Computed values

Task: estimate the r2SCAN + SOC result for holes in the valence band of zinc-blende beryllium oxide.
Answer: highest power factor over relaxation time (300 K) 30 ×10¹⁰ W/(m K² s), highest power factor over relaxation time (600 K) 72 ×10¹⁰ W/(m K² s) and highest power factor over relaxation time (900 K) 110 ×10¹⁰ W/(m K² s)

Q: What does r2SCAN+rVV10 give for CdI2-type silicon disulfide?
A: The formation energy is -0.66 eV per atom.
In the lab, SiS2 (Ibam) shows a formation enthalpy of -250 kJ/mol (298 K, thermochemical tables).

Q: What does HSE06 + SOC give for electrons in the conduction band of ordered InAs0.5P0.5 [No. 122]?
A: The Seebeck coefficient at 900 K (doping 1e+18 per cm³) is -291 μV/K and the Seebeck coefficient at 900 K (doping 1e+19 per cm³) is -128 μV/K.

Task: estimate the r2SCAN + SOC result for electrons in the conduction band of K3MnCrO8 [No. 160] (remark: The undoped crystal's own electrons and holes change the coefficient by 10 μV/K or more up to 10¹⁸ per cm³ at 600 K and up to 10²⁰ at 900 K, and the second set's often at heavier doping and lower temperature too. Those values, of which some even have their sign reversed, hang on the gap, and on giving electrons and holes the same relaxation time. r2SCAN usually makes a gap too narrow. HSE06 gives these bands a gap of 2.05 eV; The electrons are so heavy that they may hop rather than move in bands, which the calculation assumes).
Answer: Seebeck coefficient at 900 K (doping 1e+18 per cm³) 456 μV/K, Seebeck coefficient at 900 K (doping 1e+19 per cm³) 85 μV/K, Seebeck coefficient at 900 K (doping 1e+20 per cm³) -442 μV/K and Seebeck coefficient at 900 K (doping 1e+21 per cm³) -263 μV/K

Q: What does HSE06 + SOC give for electrons in the conduction band of SrTa4O11 [No. 182]?
A: The Seebeck coefficient at 600 K (doping 1e+18 per cm³) is -707 μV/K, the Seebeck coefficient at 600 K (doping 1e+19 per cm³) is -509 μV/K, the Seebeck coefficient at 600 K (doping 1e+20 per cm³) is -313 μV/K and the Seebeck coefficient at 600 K (doping 1e+21 per cm³) is -130 μV/K.

Task: estimate the r2SCAN+rVV10 result for Cs2KBP2 [No. 12] (remark: without LO-TO splitting).
Answer: highest zone-center phonon frequency 1140 cm⁻¹

Q: What does r2SCAN + SOC give for electrons in pyrite-type PtSb2 [Pa-3] (remark: The undoped crystal's own electrons and holes change the coefficient by 10 μV/K or more up to 10¹⁹ per cm³ at 300 K, up to 10²⁰ at 600 K and up to 10²⁰ at 900 K, and the second set's often at heavier doping and lower temperature too. Those values, of which some even have their sign reversed, hang on the gap, and on giving electrons and holes the same relaxation time. HSE06 gives these bands a gap of 0.11 eV)?
A: The Seebeck coefficient at 900 K (doping 1e+18 per cm³) is 45 μV/K, the Seebeck coefficient at 900 K (doping 1e+19 per cm³) is 38 μV/K, the Seebeck coefficient at 900 K (doping 1e+20 per cm³) is -28 μV/K and the Seebeck coefficient at 900 K (doping 1e+21 per cm³) is -109 μV/K.

Q: What does r2SCAN give for Ag6GeO4(SeO4) [No. 141]?
A: The formation energy is -0.65 eV per atom.

Q: What does PBEsol+U give for manganochromite (manganese chromite)?
A: The strongest infrared line is 464 cm-1, the strongest infrared line's intensity is 2960 km/mol, the total infrared intensity is 4584 km/mol and the highest polar longitudinal frequency is 675 cm-1.

Task: estimate the r2SCAN+rVV10 result for BaSrMgAs2 [No. 36].
Answer: spontaneous polarisation 12.1 μC/cm², switching barrier upper bound 68.3 meV/atom, polar well depth upper bound 68.3 meV/atom, ideal switching field upper bound 52.0 MV/cm and non-polar reference's energy above the crystal 68.3 meV/atom

Task: estimate the r2SCAN result for Ca2MgS3 [No. 164] (temperature: 600 K).
Answer: frequency below which heat is carried (50%) 120 cm-1 and frequency below which heat is carried (90%) 233 cm-1

Task: estimate the r2SCAN result for zinc molybdate (ZnMoO4) [No. 13].
Answer: percent change of axes for 1 percent of volume (a) 0.32, percent change of axes for 1 percent of volume (b) 0.50 and percent change of axes for 1 percent of volume (c) 0.18

Q: What does r2SCAN give for LiRaYS3 [No. 63] (remark: without LO-TO splitting)?
A: The highest zone-center phonon frequency is 444 cm⁻¹.

Task: estimate the r2SCAN result for Ag6IrF12 [No. 148].
Answer: mean on site force constant (Ag) 97 N/m, mean on site force constant (Ir) 794 N/m and mean on site force constant (F) 84 N/m

Q: What does HSE06 + SOC give for holes in the valence band of Y2Ag2TeSe3 [No. 8]?
A: The Seebeck coefficient at 600 K (doping 1e+18 per cm³) is 478 μV/K, the Seebeck coefficient at 600 K (doping 1e+19 per cm³) is 284 μV/K, the Seebeck coefficient at 600 K (doping 1e+20 per cm³) is 121 μV/K and the Seebeck coefficient at 600 K (doping 1e+21 per cm³) is 69 μV/K.

Task: estimate the r2SCAN result for SrSnS3 [Cmcm] (remark: without LO-TO splitting).
Answer: highest zone-center phonon frequency 338 cm⁻¹